* full-Heusler Fe2MnSi: GGA-PBEsol Fe spin magnetic moment m_s 0.51 Bohr magnetons, Mn spin magnetic moment m_s 2.38 Bohr magnetons [experimental value: ordered moment 2.3 μB (L2_1 full Heusler, for Mn, neutron diffraction)]
* BaPd(IO3)4 in #1, on the r2SCAN structure: r2SCANh calculated E_g 3.36 eV [experimental value: band gap 1.97 eV (UV-vis diffuse reflectance)]
* scheelite-type BaWO4 in #88, on the r2SCAN structure: RPA bulk elastic modulus 66 GPa [experimental value: bulk modulus 57 GPa]
* tetragonal KO2: rev-vdW-DF2 net magnetic moment μ 0.33 μB/atom
* KCu3S2 in #12: BEEF-vdW lattice parameter a 14.817 Å, unit cell dimension b 3.965 Å, c 8.444 Å, unit cell parameter beta 113.81 deg [experimental value: a = 14.773, b = 3.946, c = 8.182 Å (single crystal, X-ray diffraction, on the paper's own axes)]
* red bronze KMo3O9: revPBE+D3 Mo spin magnetic moment m_s 0.00 Bohr magnetons
* CoSb3 in Im-3: r2SCAN+rVV10 ΔE_f -0.15 eV atom⁻¹ [experimental value: formation enthalpy -67 kJ/mol (skutterudite)]
* Y5Si3 in #193: PET-MAD (a learned potential that was trained on r2SCAN), at its own relaxed structure and not DFT's volume per atom 24.8 Å^3/atom